Compound; Symmetry; Method; Volume [Å³/atom]; observed
Ba6Al4(B6O13)(B6O14)(BO3)2; P-1, triclinic; revPBE+D3; 12.7; volume = 12.44 Å³/atom (290 K, diffraction)